Simulation summary

[r2SCAN+rVV10] PbO2 in P-3m1: average volume per atom = 14.3 A^3/atom [experimental value: PbO2 (P42/mnm): volume 13.88 Å³/atom (diffraction)]
[r²SCAN] L12 Fe3Ga in Pm-3m, cubic: crystallographic density Dx = 8.16 g cm⁻³, ΔE vs. competing phases = -30 meV atom⁻¹, E_coh = 4.33 eV/atom, electronic density of states at the Fermi level N(EF) = 0.39 per eV per atom
[r²SCAN] tetragonal NdNiRuP2 in P4/nmm, tetragonal: formation energy from the elements = -1.10 eV/atom
[PBEsol ΔSCF estimate, scaled to measurement] La2Br3Cl3 in P-6: predicted lowest Ce³⁺ 4f → 5d excitation energy = 4.11 eV
[r²SCAN] (10-12)-oriented hexagonal Y2Sn surface in P6_3/mmc, hexagonal: work function Φ = 3.34 eV
[r2SCAN+rVV10] YNbN2Br2 in P2/c, (010) surface: ionization energy = 6.80 eV
[r²SCAN] trigonal BP in P3m1, trigonal: total magnetic moment per atom = 0.00 μB/atom
[r²SCAN] tetragonal La3Si6N11 in P4bm, tetragonal: crystallographic density Dx = 4.87 g cm⁻³, ΔE vs. competing phases = -29 meV atom⁻¹, E_coh = 6.15 eV/atom